Calculated properties

HfMnO₄ [P2/c] was studied in SCAN+rVV10 (remark: not the ground state), where its largest local spin magnetic moment μ_spin equals 2.691 Bohr magnetons.
Within r2SCAN, a Cr_Ti center (6-fold site) in eta-carbide-type Ti₄Cu₂O (1 in 16) is found to have a cell parameter a of 11.36 Å, an average bond length at the dopant site (6 nearest neighbors) of 2.445 Å and a relative variation of the volume per atom of -0.678 %.
Within r2SCAN, a neutral W-on-Mo antisite in W2MoGe2Si4 [I4mm] (36-atom cell) is found to have a mean outward NN displacement Δr around the defect of 0.002 Å and a displacement d_max of the most displaced host atom of 0.004 Å.
A slab cut parallel to the (001) plane of BaMgS₂ (about 9 Å thick (on the ordered crystal's own axes), with Pb for the outermost Ba) was studied in TASK, where its EA equals 2.87 eV.
Within HSE06, Pt substituting for Pd in Pd2AuCu3 [P4/mmm] (1 in 8) is found to have an electronic DOS in a window of about ±0.4 eV centered on the Fermi energy of 0.183 states/eV per atom.
A S_Se center (site 2 of 4) in In₇GaTe₄Se₄ [Pm] (25% S) was studied in rVV10, where its calculated E_LUMO − E_HOMO equals 0.105 eV.
Within vdW-DF3-opt1, a La_Y center in YNi₃Si₂ [P6₃/mmc] (25% La) is found to have an electronic DOS in a window of about ±0.4 eV centered on the Fermi energy of 0.594 states/eV per atom.
Ta₃NbRu₂ [Amm2] was studied in HSE06, where its incompressibility equals 254 GPa.
Within HISS, a (1 1 0) slab of V₄W₃Cr [P4/mmm] (8.5 Å film) is found to have an electronic DOS in a window of about ±0.2 eV centered on the Fermi energy of 0.695 states/eV per atom.
A (0 1 0) slab of BeZnS₂ [Pmn2₁] (21.7 Å film) was studied in LDA, where its ionisation energy equals 6.24 eV.
A Cd_Ge center (next to 6 Pd and 3 Ti) in TiPdGe [P6̄2m] (1 in 9) was studied in PBEsol (remark: doubtful: the average over energy may be far from the value at the Fermi level itself, and can even change the other way), where its electronic DOS in a window of about ±0.4 eV centered on the Fermi energy equals 0.678 states/eV per atom.
NaLi3NpO5 [Cm] was studied in HSE06, where its largest local spin magnetic moment μ_spin equals 1.224 Bohr magnetons.
Within r2SCAN, a (0 1 0) slab of CaAuIn₂ [Cmcm] (10.8 Å film) is found to have an E_vac − EF of 3.20 eV.
In experiments on Ag (Fm-3m), the mean surface energy is 1.14 J/m² (crystal-vapour). Within PET-OMat-S (machine-learned potential), a (3 1 1) slab of fcc Ag (8.6 Å film) is found to have a surface energy σ of 0.82 J m-2.
A Co_Rh center (site 1 of 2) in Ti₆Rh₇Al₁₆ [Fm3̄m] (1 in 7) was studied in PBEsol, where its electronic DOS in a window of about ±0.4 eV centered on the Fermi energy equals 0.590 states/eV per atom.
A F_O center (site 2 of 2) in SrNi₄O₈ [R3̄m] (1 in 16) was studied in r2SCAN, where its electronic DOS in a window of about ±0.4 eV centered on the Fermi energy equals 0.381 states/eV per atom, its spin polarization ratio near the Fermi energy equals 32.63 %, its total magnetization of the cell equals 4.866 Bohr magnetons and its largest local spin magnetic moment μ_spin equals 1.490 Bohr magnetons.
Within optB86b-vdW, HfTiZnN [Cmcm] is found to have a calculated energy band gap of 0.00 eV.
Within SOGGA11-X, CuPtF₆ [P1̄] is found to have a calculated E_LUMO − E_HOMO of 6.766 eV and a largest local spin magnetic moment μ_spin of 0.887 Bohr magnetons.
Within PBEsol, Ni₂CuAl₂ [R3m] is found to have an incompressibility of 154 GPa.
Within r2SCAN, the (110) surface of ScTa4Fe5 [P4/mmm] (6.4 Å film) is found to have a magnetic moment of 0.50 μB per atom.
Ca₂AuO₂Br [R3̄m] was studied in WC, where its electron effective mass m* equals 0.60 m0.
Within PBEsol, the (100) surface of HfCu4Zn4 [I4/mmm] (16.8 Å film) is found to have an E_vac − EF of 4.73 eV.
Within WC, a (1 1 0) slab of CoAgAl₂ [Fm3̄m] (6.4 Å film) is found to have an E_vac − EF of 4.53 eV.
A S_Cl center in ZrCl₂I₂ [P2/c] (1 in 12) was studied in rVV10 (remark: doubtful: the moment doesn't fit the electron count, so bands are partly filled on this k-mesh), where its total magnetization of the cell equals 0.527 Bohr magnetons and its largest local spin magnetic moment μ_spin equals 0.126 Bohr magnetons.
In₅GaAl₃As₉ [P1] (close pair) was studied in HSE06, where its cell parameter a equals 9.350 Å, its cell parameter along the b axis equals 11.06 Å, its lattice constant c equals 11.07 Å and its shortest Ga–Ga distance equals 4.073 Å.
Within WC, a (1 1 0) slab of SrCd₂ [Imma] (6.4 Å film) is found to have an E_vac − EF of 2.43 eV.
In the lab, undoped MnBiVO5 (P-1) shows a band gap of 1.8 eV (powder, diffuse reflectance). Within r2SCAN+rVV10, a Cu_Mn center in MnBiVO₅ [P1] (1 in 4) (remark: doubtful) is found to have a calculated widest gap in the density of states around EF of 1.279 eV.
A Nb_Mo⁰ center in Nb₃WMo₂ [Cmmm] (24-atom cell, from the pure elements) was studied in r2SCAN+SOC (remark: doubtful: it includes the strain energy of another functional's geometry), where its E_form equals 0.26 eV.
Within HSE06+D3(BJ), a 2D form of GeP [R3m] (1 layer) (remark: doubtful: it includes the strain energy of another functional's geometry) is found to have a formation energy from the elements of 0.09 eV atom⁻¹.
Within GFN1-xTB (tight binding), TaNbW2Se8 [P3m1] is found to have an electronic DOS in a window of about ±0.4 eV centered on the Fermi energy of 0.546 states/eV per atom.
Within PBEsol, K₂CeAg₂S₄ [C2/m] is found to have a formation energy from the elements of -1.14 eV atom⁻¹.
Sn4SSe7 [Cm] was studied in r2SCAN+D3(BJ) (remark: doubtful), where its electron effective mass m* equals 0.34 m0.